First-principles data

compound & space group & system & theory & result & experiment \\
\hline
monoclinic Cd$_{2}$(CN$_{2}$)F$_{2}$ & C2/m & - & r2SCAN & formation energy -1.04 eV/atom & - \\
LaYGa & Pnma & - & r2SCAN & net magnetic moment 0.33 μB/atom & - \\
rhombohedral BaCeO3 & R-3c & - & r2SCAN & formation energy -3.42 eV/atom & BaCeO3 (Pnma): formation enthalpy = -1690 kJ/mol (298.15 K, solution calorimetry in HCl + KI) \\
orthorhombic Hf$_{4}$MnN$_{2}$ (hafnium manganese nitride) & Cmcm & - & r2SCAN & formation energy -1.14 eV/atom & - \\
trigonal Hf$_{2}$CoCuSn$_{2}$ intermetallic & P3m1 & - & r2SCAN & mean Bader basin volume (Hf) 15.2 Å³; mean Bader basin volume (Co) 16.5 Å³; mean Bader basin volume (Cu) 16.2 Å³; mean Bader basin volume (Sn) 23.2 Å³ & - \\
monoclinic Ca$_{3}$GdTi$_{4}$O$_{12}$ (calcium gadolinium titanium oxide) & Pm & 155Gd Mössbauer spectrum & r2SCAN & isomer shift against a source in SmPd3 (Gd) 0.59 mm/s; quadrupole coupling (Gd) -4.44 mm/s; field gradient Vzz (Gd) -10.1 ×10²¹ V/m²; field gradient's asymmetry (Gd) 0.42 & - \\
tetragonal Au$_{2}$Se (gold selenide) & P4/nmm & - & r²SCAN+rVV10 & bulk over shear modulus 2.60; longitudinal sound speed 2.18 km/s; transverse sound speed 1.10 km/s; mean sound speed 1.23 km/s; Debye temperature 127 K; minimum lattice thermal conductivity 0.29 W/(m K) & - \\
Y2Ir3Si4 & Cmce & - & r2SCAN & mean interband ε2 from 800 to 2500 nm 31 & - \\
Y6P3SeS2 & C2/m & - & r2SCAN & mean Bader basin volume (Y) 15.3 Å³; mean Bader basin volume (P) 30.1 Å³; mean Bader basin volume (Se) 31.1 Å³; mean Bader basin volume (S) 28.7 Å³ & - \\
triclinic Fe$_{2}$H$_{2}$Br$_{7}$ & P1 & - & r²SCAN+U+rVV10 & hole mass (at 16° from the normal to the ab plane) 9.7 m_e; hole mass (at 10° from a) 29 m_e & - \\
rhombohedral Pu(NO$_{2}$)$_{3}$ & R3m & - & HSE06 & computed least direct gap 3.14 eV & - \\
rhombohedral Ca$_{4}$Au$_{3}$ intermetallic & R$\bar{3}$m & - & r2SCAN & nearest neighbours (Ca–Au) 3.09 Å & - \\